Formula	Symmetry	Case	measured	Functional	Result
LuGa2AlO6	Cm	+3% biaxial strain in the (001) plane	-	HSE06@PBE	calculated E$_{g}$^dir 4.098 eV
AgCuBr2	P3m1	+0.5% biaxial strain in the (0001) plane	-	PBE	calculated E$_{g}$^dir 0.399 eV
Sn$_{2}$SiGeO$_{8}$	Pmmm	+0.5% equibiaxial strain in (001)	-	r²SCAN+rVV10	calculated E$_{g}$^dir 1.646 eV
GaAlO$_{3}$	R3c	-1.5% equibiaxial strain in (10-10)	GaAlO3 (alloy, R-3c): band gap = 6.45 eV (film, XPS energy-loss onset)	PBE0@PBE	calculated E$_{g}$^dir 6.658 eV
SnSi$_{4}$C$_{5}$	R3m	uniaxial strain ε = -0.8% along [0001]	-	GFN1-xTB (tight binding)	calculated E$_{g}$^dir 2.655 eV
Cd$_{4}$Mg$_{2}$S$_{5}$Te	P3m1	-	-	PBE	calculated E$_{g}$^dir 0.361 eV
ZrGeO4	P21	-	-	GW (G₀W₀@PBE)	calculated E$_{g}$^dir 5.017 eV
K$_{2}$MnPI	Ima2	antiferromagnetic order between adjacent (110) planes	-	HSE06	calculated E$_{g}$^dir 2.031 eV; highest spin moment of any atom 4.117 μ_B